According to PBEsol, Hf4RuAlC2 (space group P-6m2, no. 187) has a mean atomic volume of 15.5 Å^3/atom.

According to rVV10, PtPbSeTe (space group Pmn2_1, no. 31) has a mean atomic volume of 27.2 Å^3/atom.

At the r²SCAN level, SrGaPO (space group P3m1, no. 156) (remark: without LO-TO splitting) shows an ω_max(Γ) of 572 1/cm.

At the HSE06 level, Ta2Co3Ni (space group R-3m, no. 166) (remark: doubtful: the cell and its end members may not have kept one structure) shows a ΔE_mix vs. Fd-3m TaCo2 and Fd-3m TaNi2 of 248.3 meV/atom.

According to PBEsol, tetragonal SrHfO3 (space group I4/mcm) has a mean atomic volume of 13.5 Å^3/atom.

At the r²SCAN level, HfSiCSn (space group P3m1, no. 156) shows a density of electronic states g(E) within roughly 0.2 eV on either side of the Fermi level of 0.533 states/eV per atom and a mean Fermi velocity ⟨v_F⟩ of 2.941 10⁵ m/s.

At the LDA level, cesium tin fluoride (space group R3c, no. 161) (remark: doubtful: it includes the strain energy of another functional's geometry) shows an enthalpy of formation of -2.66 eV atom⁻¹.

At the HISS level, CaLaCu4 (space group Imm2, no. 44) shows a calculated bandgap of 0.00 eV.

At the r²SCAN level, SrSn4SeS4 (space group Imm2, no. 44) shows a mean nearest-neighbour (NN) distance of sulfur for a coordination number of 6 of 2.951 angstrom.

At the PBEsol level, K2HfRuO6 (space group Fm-3m, no. 225) (remark: doubtful) shows a shear modulus (VRH average) of 105.4 GPa, a polycrystalline Young's modulus (Hill) of 263.2 GPa, an elastic constant C11 of 386.9 GPa, an elastic constant C12 of 68.44 GPa, an elastic constant C44 of 79.47 GPa and a Poisson's ratio (Hill) of 0.249.

At the PBEsol+DMFT level, NbGeP (space group P4/nmm, no. 129) shows a calculated bandgap of 0.00 eV.

According to MACE-MPA-0 (machine-learned potential), RhCuAl2 (space group P6_3mc, no. 186) has a bulk modulus B_0 of 141 GPa.

At the HSE06 level, TaSbO5 (space group P4/nmm, no. 129) shows a volumetric mass density of 6.490 g/cc, an average nearest-neighbor distance ⟨d_NN⟩ of 1.854 angstrom, a unit cell dimension a of 7.063 angstrom, a unit-cell parameter c of 3.925 angstrom and a ⟨d_NN⟩ (Sb site, 4-fold coordination) of 1.854 angstrom.

According to r²SCAN, Ag2Al5 (space group C2/m, no. 12) (at the lattice parameters of Co2Al5) has a density of electronic states g(E) within roughly 0.2 eV on either side of the Fermi level of 0.291 states/eV per atom.

When unstrained PoO2 (Fm-3m) is measured, the volume is 14.93 Å³/atom (diffraction). According to r²SCAN, PoO2 (space group Fm-3m) (+1% biaxial strain in the (001) plane) has a mean atomic volume of 13.7 Å^3/atom.

At the HSE06 level, BiGaF6 (space group R-3) (+0.5% biaxial strain in the (11-20) plane) shows a unit-cell parameter c of 14.46 angstrom, a volumetric mass density of 4.898 g/cc, an average nearest-neighbor distance ⟨d_NN⟩ of 1.943 angstrom, a smallest first-neighbour distance of bismuth of 2.266 angstrom, a maximum distance from Bi to its first-shell neighbors of 2.267 angstrom and a lattice strain Δd/d_0 of the (11-20) planes of -0.036 %.

At the r²SCAN level, Ta3ZrN4 (space group P-6m2, no. 187) (at the lattice parameters of Ta3NbN4) shows an average nearest-neighbor distance ⟨d_NN⟩ of 2.206 angstrom and a ⟨d_NN⟩ (Zr site, 6-fold coordination) of 2.294 angstrom.

At the r²SCAN level, FeCoAl2 (space group Fm-3m, no. 225) (at p = 10 GPa) shows a unit cell dimension a of 5.576 angstrom, a volumetric mass density of 6.466 g/cc, an average nearest-neighbor distance ⟨d_NN⟩ of 2.414 angstrom, a smallest first-neighbour distance of iron of 2.414 angstrom, a maximum distance from Fe to its first-shell neighbors of 2.414 angstrom and a change in cell volume of -4.479 %.

According to PBEsol, CaBeZn2O4 (space group I-42m, no. 121) has a mean atomic volume of 10.7 Å^3/atom.

According to PBEsol, TaAgGa (space group P4/nmm) (on the lattice of VAgGa) has a density of electronic states g(E) within roughly 0.2 eV on either side of the Fermi level of 0.535 states/eV per atom, a ħω_p (directional average) of 4.534 eV, a bare in-plane plasma frequency ω_p,ab of 5.309 eV, an ω_p ∥ c of 2.302 eV, a directionally averaged resistivity–mean free path product of 12.38 10⁻¹⁶ Ω m² and a basal-plane ρλ of 9.041 10⁻¹⁶ Ω m².

At the LDA level, RuNiPt2 (space group Fm-3m, no. 225) (remark: doubtful: it includes the strain energy of another functional's geometry) shows an enthalpy of formation of 0.30 eV atom⁻¹.

At the HSE06 level, MoPt2Ni (space group P4/mmm, no. 123) shows a bulk modulus B_0 of 190 GPa.

At the PBEsol+DMFT level, Mg2NbPd3 (space group P4/mmm) shows a highest long-lived on-site d-electron moment in the paramagnetic (PM) phase of 0.166 μ_B, a max. d-shell μ_inst of 1.791 μ_B and a m*/m_band of 1.104.

According to PBEsol+SOC, CoAuCu (space group P3m1) (+3% biaxial strain in the (11-20) plane) has a net spin moment of 0.58 μB per atom.